With MACE-MPA-0+D3(BJ) (machine-learned potential), we obtain for LiLa2AuO2Te2 [P-4m2] (on the lattice of LiLa2AuO2Se2) a K0 of 110 GPa.
Calculations on zinc telluride [R-3m] with rev-vdW-DF2 yield a K0 of 25 GPa. In the lab, ZnTe (F-43m) shows a bulk modulus of 51 GPa.
With PBEsol, we obtain for Mg2HfZrN4 [P2/m] (+2% biaxial strain in the (001) plane, other dimensions held) (remark: doubtful) an effective mass of electrons of 0.36 mₑ.
With rMS-RPBEl, we obtain for NaBaTiBiO6 [F-43m] (remark: doubtful) a harmonic average of the effective mass of holes over crystal directions of 1.375 mₑ.
With GW (G₀W₀@HSE06), we obtain for Cs2BaPb2Te4 [C2/m] (+3.6% shear strain between [001] and [010]) a theoretical Eg (direct) of 1.699 eV.
Calculations on MgTi2O4 spinel [Fd-3m] with r2SCAN yield an average DOS within approximately ±0.4 eV of the Fermi level of 0.437 states/eV per atom, a spin polarization around the Fermi energy of 77.35 % and a largest single-site spin moment (m_max) of 0.811 μ_B.
With HSE06, we obtain for Sr12Ag2MgIn [Cmmm] (remark: doubtful: it includes the strain energy of another functional's geometry) a formation energy per atom of -0.1 eV atom⁻¹.
Calculations on cubic Laves phase uranium dialuminide (+2% uniaxial strain along [001]) with r2SCAN yield a net magnetization of 1.0 μB per atom.
With SevenNet-l3i5 (machine-learned potential), we obtain for terbium oxide telluride [I4/mmm] a formation energy per atom of -3.0 eV atom⁻¹.
With N12, we obtain for Sc2InS [R3m] (+3.38% shear strain between [0001] and [1-100]) an average DOS within approximately ±0.2 eV of the Fermi level of 0.557 states/eV per atom, a mean carrier speed at the Fermi energy of 3.475 10⁵ m/s, a total energy per atom referenced to zero strain of 4.207 meV atom⁻¹ and a shear stress τ of 1.998 GPa.
Calculations on NbW2Mo3Co7 [R3m] (-3.6% biaxial strain in the (0001) plane) with PBEsol yield a net magnetization of 0.0 μB per atom.
Calculations on PbScAuSe3 [P2_1/m] with HSE06 yield a theoretical band gap of 0.9 eV.
Calculations on Pb3Sn2MgS6 [C2/m] with HSE06 yield an effective mass of electrons of 0.17 mₑ.
With PET-MAD-S 1.6+D3(BJ) (machine-learned potential), we obtain for Ba3ZrSn2O9 [P4/mmm] (at 3 GPa) a cell volume per atom of 14 Å^3/atom.
With PET-OMat-S+D3(BJ) (machine-learned potential), we obtain for Li6AsSb [P-6m2] a cell volume per atom of 17 Å^3/atom.
With PBEsol, we obtain for SrYAuS3 [P2_1/m] an elastic Debye temperature θD of 262.9 K.
With MACE-MPA-0 (machine-learned potential), we obtain for RuNi6Cu [P4/mmm] a modulus of rigidity (Hill average) of 91.51 GPa, a Young's modulus E in the Hill approximation of 237.6 GPa, a C11 of 276.5 GPa, a C12 of 152.6 GPa, a C13 of 160.6 GPa and a C33 of 263.6 GPa.
With SevenNet-l3i5 (machine-learned potential), we obtain for Ti4Mn3Pd [P4/mmm] (-0.8% uniaxial strain along [110]) a total energy per atom referenced to zero strain of 0.422 meV atom⁻¹ and a uniaxial stress (tension positive) of -1.209 GPa.
With r2SCAN, we obtain for V2InO6 [C2/m] (+2.25% biaxial strain in the (001) plane, other dimensions held) a net magnetization of 0.1 μB per atom.
With PBEsol, we obtain for NaCdPS4 [I-4] an effective mass of electrons of 0.41 mₑ.
Calculations on delta′-dititanium nitride (+0.75% biaxial strain in the (110) plane) with PET-OMAD-S (machine-learned potential) yield a total energy per atom referenced to zero strain of 1.257 meV atom⁻¹ and a mean biaxial stress (tension positive) of 2.174 GPa.
Calculations on manganese aluminum [P4/mmm] (+3% uniaxial strain along [110]) with PBEsol+DMFT yield a highest long-lived on-site d-electron moment in the paramagnetic (PM) phase of 2.250 μ_B and a largest instantaneous d-shell magnetic moment of 2.748 μ_B.
Calculations on AgIn2AsS4 [Pmn2_1] with PBEsol yield a cell volume per atom of 23 Å^3/atom.
Calculations on Gd3Pb7 [Cmmm] with r2SCAN yield an aggregate compressional wave velocity VP of 2.831 km s⁻¹, a polycrystalline transverse sound velocity of 1.528 km s⁻¹ and an elastic Debye temperature θD of 165.6 K.
Calculations on In7Te [Fm-3m] (-0.8% uniaxial strain along [111]) with HSE06 yield a theoretical band gap of 0.0 eV.
With PBEsol, we obtain for Cu4P3Te4 [P-1] (remark: doubtful: the gap is so narrow that the bands may be inverted) a harmonic average of the effective mass of holes over crystal directions of 0.424 mₑ.
Calculations on NiCu5 [Cmmm] (at 2.5 GPa) with HISS yield a theoretical band gap of 0.0 eV.
With LDA, we obtain for K2MnCl4Br2 [I4/mmm] (+2.4% uniaxial strain along [001], other dimensions held) a net magnetization of 0.3 μB per atom.
Calculations on CdAl4Sb4Se [R3m] (+1.2% uniaxial strain along [11-20]) with PET-MAD-S 1.6+D3(BJ) (machine-learned potential) yield a total energy per atom referenced to zero strain of 0.879 meV atom⁻¹ and a uniaxial stress (tension positive) of 0.803 GPa.
Calculations on MgCdCu3Ga [P63mc] with PBEsol+D3 yield an average DOS within approximately ±0.4 eV of the Fermi level of 0.200 states/eV per atom.
With HSE06, we obtain for Sc2AuIn8 [P4/mmm] a theoretical band gap of 0.0 eV.
Calculations on AuPd2InSn4 [P-3m1] with SOGGA (remark: doubtful: it includes the strain energy of another functional's geometry) yield a formation energy per atom of -0.3 eV atom⁻¹.